Simulation summary

* orthorhombic Zn2PN3 (#36), +2% (010) biaxial strain, out-of-plane dimension fixed: PBEsol (remark: without LO-TO splitting) highest optical phonon frequency at Γ 933 cm-1
* ZrMoV4 (F-43m): PBEsol (remark: without LO-TO splitting) highest optical phonon frequency at Γ 348 cm-1
* K4CdP2 (R-3m): PBEsol (remark: without LO-TO splitting) highest optical phonon frequency at Γ 344 cm-1; vs experiment: highest zone-centre phonon 355 cm⁻¹ (powder, far-infrared absorption)
* cubic Pd-Al-Sn compound PdAlSn (#216): HSE03 (remark: without LO-TO splitting) highest optical phonon frequency at Γ 206 cm-1
* tetragonal Zn-Mg-Al compound Zn2MgAl2 (#139): HSE06 (remark: without LO-TO splitting) highest optical phonon frequency at Γ 320 cm-1
* cubic bismuth iron oxide Bi3FeO (#221): PBEsol (remark: not the ground state; without LO-TO splitting) highest optical phonon frequency at Γ 222 cm-1
* tetragonal HgNa2SiS4 (#121): PBEsol (remark: without LO-TO splitting) highest optical phonon frequency at Γ 525 cm-1
* trigonal hafnium tin selenide Hf2SnSe6 (#164), biaxial ε_∥ = +0.5%, (0001) plane: rVV10 (remark: without LO-TO splitting) highest optical phonon frequency at Γ 242 cm-1
* trigonal cadmium mercury zinc sulfide CdHgZn2S4 (#156): Stillinger-Weber (force field) (remark: without LO-TO splitting) highest optical phonon frequency at Γ 449 cm-1
* InGa5Sb4As2 (P1): PET-OMat-S (machine-learned potential) (remark: without LO-TO splitting) highest optical phonon frequency at Γ 235 cm-1
* rhombohedral Zr2CN (#166): PBEsol (remark: without LO-TO splitting) highest optical phonon frequency at Γ 632 cm-1
* rhombohedral ordered CdS0.75Te0.25 (#160): PET-OMAD-S (machine-learned potential) (remark: without LO-TO splitting) highest optical phonon frequency at Γ 292 cm-1